Computed values

V₂AlC MAX phase
functional: DFT (r2SCAN)
average linear coefficient of thermal expansion (CTE) at 100 K: 2.3 10⁻⁶/K
average linear coefficient of thermal expansion (CTE) at 200 K: 5.5 10⁻⁶/K
average linear coefficient of thermal expansion (CTE) at 300 K: 7.0 10⁻⁶/K
average linear coefficient of thermal expansion (CTE) at 400 K: 7.8 10⁻⁶/K
average linear coefficient of thermal expansion (CTE) at 500 K: 8.2 10⁻⁶/K
average linear coefficient of thermal expansion (CTE) at 700 K: 8.7 10⁻⁶/K
observed: linear thermal expansion coefficient = 9.4 10⁻⁶/K (211 MAX phase, polycrystal, dilatometry)

Mn₅Ge₃ [No. 193]
functional: DFT (r2SCAN)
average linear coefficient of thermal expansion (CTE) at 100 K: 11.8 10⁻⁶/K
average linear coefficient of thermal expansion (CTE) at 200 K: 17.2 10⁻⁶/K
average linear coefficient of thermal expansion (CTE) at 300 K: 18.7 10⁻⁶/K
average linear coefficient of thermal expansion (CTE) at 400 K: 19.4 10⁻⁶/K
average linear coefficient of thermal expansion (CTE) at 500 K: 19.7 10⁻⁶/K

ScRh₃ [No. 221]
functional: DFT (r2SCAN)
average linear coefficient of thermal expansion (CTE) at 100 K: 6.5 10⁻⁶/K
average linear coefficient of thermal expansion (CTE) at 200 K: 9.1 10⁻⁶/K
average linear coefficient of thermal expansion (CTE) at 300 K: 9.8 10⁻⁶/K
average linear coefficient of thermal expansion (CTE) at 400 K: 10.0 10⁻⁶/K
average linear coefficient of thermal expansion (CTE) at 500 K: 10.2 10⁻⁶/K
average linear coefficient of thermal expansion (CTE) at 700 K: 10.4 10⁻⁶/K

YCoGe [No. 62]
functional: DFT (r2SCAN)
average linear coefficient of thermal expansion (CTE) at 100 K: 8.2 10⁻⁶/K
average linear coefficient of thermal expansion (CTE) at 200 K: 11.3 10⁻⁶/K
average linear coefficient of thermal expansion (CTE) at 300 K: 12.1 10⁻⁶/K
average linear coefficient of thermal expansion (CTE) at 400 K: 12.4 10⁻⁶/K
average linear coefficient of thermal expansion (CTE) at 500 K: 12.6 10⁻⁶/K
average linear coefficient of thermal expansion (CTE) at 700 K: 12.7 10⁻⁶/K

α-Ta₂C
functional: DFT (r2SCAN)
average linear coefficient of thermal expansion (CTE) at 1000 K: 5.3 10⁻⁶/K
average linear coefficient of thermal expansion (CTE) at 1300 K: 5.4 10⁻⁶/K

rhombohedral Bi₂Se₃ [No. 166]
functional: r2SCAN+rVV10
average linear coefficient of thermal expansion (CTE) at 100 K: 12.5 10⁻⁶/K
average linear coefficient of thermal expansion (CTE) at 200 K: 14.1 10⁻⁶/K
average linear coefficient of thermal expansion (CTE) at 300 K: 14.5 10⁻⁶/K
average linear coefficient of thermal expansion (CTE) at 400 K: 14.6 10⁻⁶/K
average linear coefficient of thermal expansion (CTE) at 500 K: 14.7 10⁻⁶/K
average linear coefficient of thermal expansion (CTE) at 700 K: 14.7 10⁻⁶/K
observed: linear thermal expansion coefficient = 13.67 10⁻⁶/K (at 270 K, by x-ray diffraction, on a powder)

Zr₂Al₄C₅ [No. 166]
functional: DFT (r2SCAN)
average linear coefficient of thermal expansion (CTE) at 100 K: 2.0 10⁻⁶/K
average linear coefficient of thermal expansion (CTE) at 200 K: 4.4 10⁻⁶/K
average linear coefficient of thermal expansion (CTE) at 300 K: 6.0 10⁻⁶/K
average linear coefficient of thermal expansion (CTE) at 400 K: 6.8 10⁻⁶/K
average linear coefficient of thermal expansion (CTE) at 500 K: 7.3 10⁻⁶/K
average linear coefficient of thermal expansion (CTE) at 700 K: 7.8 10⁻⁶/K

chalcopyrite AgGaSe₂
functional: DFT (r2SCAN)
average linear coefficient of thermal expansion (CTE) at 100 K: 3.5 10⁻⁶/K
average linear coefficient of thermal expansion (CTE) at 200 K: 6.2 10⁻⁶/K
average linear coefficient of thermal expansion (CTE) at 300 K: 6.9 10⁻⁶/K
average linear coefficient of thermal expansion (CTE) at 400 K: 7.2 10⁻⁶/K
average linear coefficient of thermal expansion (CTE) at 500 K: 7.3 10⁻⁶/K
average linear coefficient of thermal expansion (CTE) at 700 K: 7.5 10⁻⁶/K
observed: linear thermal expansion coefficient = 7.1 10⁻⁶/K (300 K)

Ru₃IrO₈ [No. 71]
functional: DFT (r2SCAN)
average linear coefficient of thermal expansion (CTE) at 1000 K: 6.6 10⁻⁶/K
average linear coefficient of thermal expansion (CTE) at 1300 K: 6.7 10⁻⁶/K

Ti₂Pd₃ [No. 63]
functional: DFT (r2SCAN)
average linear coefficient of thermal expansion (CTE) at 100 K: 8.6 10⁻⁶/K
average linear coefficient of thermal expansion (CTE) at 200 K: 11.1 10⁻⁶/K
average linear coefficient of thermal expansion (CTE) at 300 K: 11.7 10⁻⁶/K
average linear coefficient of thermal expansion (CTE) at 400 K: 12.0 10⁻⁶/K
average linear coefficient of thermal expansion (CTE) at 500 K: 12.1 10⁻⁶/K

luzonite-type In₃GaAs₄ [No. 215]
functional: r2SCAN+rVV10
average linear coefficient of thermal expansion (CTE) at 100 K: 2.6 10⁻⁶/K
average linear coefficient of thermal expansion (CTE) at 200 K: 5.0 10⁻⁶/K
average linear coefficient of thermal expansion (CTE) at 300 K: 5.6 10⁻⁶/K
average linear coefficient of thermal expansion (CTE) at 400 K: 5.9 10⁻⁶/K
average linear coefficient of thermal expansion (CTE) at 500 K: 6.0 10⁻⁶/K
average linear coefficient of thermal expansion (CTE) at 700 K: 6.1 10⁻⁶/K

MAX-phase V₂GaC
functional: DFT (r2SCAN)
average linear coefficient of thermal expansion (CTE) at 1000 K: 9.2 10⁻⁶/K
average linear coefficient of thermal expansion (CTE) at 1300 K: 9.4 10⁻⁶/K

Ni₃Pt [No. 139]
functional: DFT (r2SCAN)
average linear coefficient of thermal expansion (CTE) at 1000 K: 12.2 10⁻⁶/K
average linear coefficient of thermal expansion (CTE) at 1300 K: 12.4 10⁻⁶/K

benitoite-type BaSi₄O₉
functional: DFT (r2SCAN)
average linear coefficient of thermal expansion (CTE) at 1000 K: 5.0 10⁻⁶/K
average linear coefficient of thermal expansion (CTE) at 1300 K: 5.1 10⁻⁶/K

Sc₂Ni₂Sn [No. 127]
functional: DFT (r2SCAN)
average linear coefficient of thermal expansion (CTE) at 100 K: 8.8 10⁻⁶/K
average linear coefficient of thermal expansion (CTE) at 200 K: 12.1 10⁻⁶/K
average linear coefficient of thermal expansion (CTE) at 300 K: 12.9 10⁻⁶/K
average linear coefficient of thermal expansion (CTE) at 400 K: 13.2 10⁻⁶/K
average linear coefficient of thermal expansion (CTE) at 500 K: 13.4 10⁻⁶/K
average linear coefficient of thermal expansion (CTE) at 700 K: 13.5 10⁻⁶/K

delafossite AgInO2 [R-3m]
functional: DFT (r2SCAN)
average linear coefficient of thermal expansion (CTE) at 200 K: 4.9 10⁻⁶/K
average linear coefficient of thermal expansion (CTE) at 300 K: 6.3 10⁻⁶/K
average linear coefficient of thermal expansion (CTE) at 400 K: 7.0 10⁻⁶/K
average linear coefficient of thermal expansion (CTE) at 500 K: 7.4 10⁻⁶/K
average linear coefficient of thermal expansion (CTE) at 700 K: 7.8 10⁻⁶/K
average linear coefficient of thermal expansion (CTE) at 1000 K: 8.0 10⁻⁶/K